[r²SCAN] monoclinic Mg₃Zn₂O₅ (C2/m), (100)-oriented surface, 8.6 Å slab: electron work function = 5.1 eV
[PBEsol] trigonal WMoN₂ (P3m1), (11-20)-oriented surface, 8.7 Å slab: electron work function = 4.2 eV
[WC] orthorhombic TaW₂ (Fmmm), (001)-oriented surface, 6.8 Å slab: electron work function = 4.7 eV
[PBEsol] TiNbC2 (P4/mmm), (110) surface, 8.8 Å film: electron work function = 3.9 eV
[PBEsol] AlCo (P-6m2), (11-20) surface, 6.8 Å film: electron work function = 4.3 eV
[vdW-DF-C09] LaGaAl, (100) surface slab, thickness ≈ 13 Å, indices referred to the ordered cell, Zn substituted for the outermost Al: electron work function = 2.8 eV
[LDA] C40 NbSi2 (P6222), (0001) surface, 4.4 Å film: electron work function = 4.6 eV; vs experiment: NbSi2 (P6222): work function 4.2 eV
[r²SCAN] FeB-type TiSi (Pnma), (001) surface, 10.0 Å film: electron work function = 4.1 eV
[PBEsol] TaNbN (P3m1), (11-20) surface, 6.2 Å film: electron work function = 3.7 eV
[WC] tetragonal InGaBi₂ (P-4m2), (001)-oriented surface, 14.4 Å slab: electron work function = 4.2 eV
[PBE] tetragonal Hf₂TaC₃ (I4/mmm), (001)-oriented surface, 13.6 Å slab: electron work function = 3.5 eV
[revPBE] niccolite (NiAs), (11-20)-oriented surface, 3.6 Å slab: electron work function = 4.6 eV
[LDA] InGaO2 (R3m), sheet, 4 layers (remark: doubtful): electron work function = 5.5 eV
[PBEsol] orthorhombic Ta₄WC₅ (Immm), (010)-oriented surface, 6.6 Å slab: electron work function = 3.6 eV
[LDA] 2H graphite (C), 2D form, 5-layer-thick film: electron work function = 4.5 eV; vs experiment: C (graphene, P63/mmc): work function 4.6 eV (monolayer)
[RPBE] SrAl₄, (100) surface slab, approximately 9 Å thick, with Ba on the outermost Sr sites: electron work function = 3.4 eV
[PBEsol] orthorhombic ThFe₂CSi (Cmcm), (100)-oriented surface, 7.7 Å slab: electron work function = 4.1 eV
[PBEsol] In2GaNSb2 (I-4m2), (100) surface, 4.1 Å film (remark: doubtful): electron work function = 4.3 eV
[PBEsol] NiAs-type SnCu, (10-10)-oriented surface, 14.3 Å slab: electron work function = 4.4 eV
[PBEsol] tetragonal Co₂Ag (I4/mmm), (110)-oriented surface, 9.4 Å slab: electron work function = 4.7 eV
[PBE] tetragonal RuRhAl₂ (P4/mmm), (110)-oriented surface, 6.4 Å slab: electron work function = 4.7 eV
[PBEsol] RhPt (R-3m), (10-10) surface, 4.7 Å film: electron work function = 5.4 eV
[PBE] rhombohedral RuFeCl₆ (R3), 2D form, 1 monolayer (remark: doubtful): electron work function = 6.3 eV
[PBEsol] orthorhombic FeCoB (Fmmm), (110)-oriented surface, 3.5 Å slab: electron work function = 4.5 eV